formula  space group  case  observed  method  remark  result
skippenite (Bi$_{2}$Se$_{2}$Te)  R$\bar{3}$m  (0001) in-plane biaxial strain of +0.75%  unstrained Bi2Se2Te (alloy, R-3m): band gap = 0.25 eV (ARPES at 10-80 K)  HSE06+D3(BJ)  -  computed band-gap energy 1.01 eV
Li2LaYTe4  P2/m  -  -  r2SCAN+D3(BJ)  doubtful: it includes the strain energy of another functional's geometry  heat of formation -1.57 eV atom⁻¹
Zr$_{3}$Ti$_{3}$MgSe$_{2}$  P$\bar{6}$2m  -  -  DFT-HSE06  -  DOS within ~0.2 eV of E$_{F}$ 0.270 states/eV per atom
ordered LaTa$_{0.5}$Nb$_{1.5}$Au$_{2}$  C222  -  -  DFT-r2SCAN  -  lowest zone-center optical phonon frequency (negative if imaginary) -68.95 cm-1
Cd$_{2}$Cu  I4/mmm  -  -  TM  -  average volume per atom 17.0 A^3/atom
La2Mn2O3Te2  I4/mmm  -  -  DFT-r2SCAN  -  largest local spin magnetic moment μ$_{spin}$ 4.109 Bohr magnetons
Ra$_{2}$SrS$_{3}$  Immm  -  -  DFT-PBEsol  doubtful  conduction-band effective mass 0.43 m0
HfNbSiN  R3m  -  -  DFT-HSE06  -  average volume per atom 14.4 A^3/atom
ordered Rb$_{0.5}$K$_{0.5}$MgP  P4mm  -  -  PBEsol on HSE06 bands+SOC  -  electron mobility averaged over all directions at 300 K 228.7 cm² V⁻¹ s⁻¹; basal-plane electron mobility at 300 K 247.6 cm² V⁻¹ s⁻¹; μ$_{n}$ (∥ c, T = 300 K) 190.9 cm² V⁻¹ s⁻¹; μ$_{p}$ at 300 K (isotropic average) 14.31 cm² V⁻¹ s⁻¹; in-plane (ab) hole mobility at 300 K 19.91 cm² V⁻¹ s⁻¹; out-of-plane (c-axis) hole mobility at 300 K 3.121 cm² V⁻¹ s⁻¹
Ba4BiAs3O10  P1  -  -  DFT-PBEsol  -  ρ 6.128 g/cm^3; average nearest-neighbor distance 2.009 Å; unit-cell parameter b 7.111 Å; unit-cell parameter c 7.350 Å; avg. 1NN shell distance (As site) 1.913 Å
PdCo8  I4/mmm  +1% biaxial strain in the (001) plane  -  r2SCAN+rVV10  -  average volume per atom 11.3 A^3/atom
Au2S  Pn-3m  at 2 GPa  -  DFT-HSE06  -  computed smallest valence-to-conduction band gap at the same k-point 2.876 eV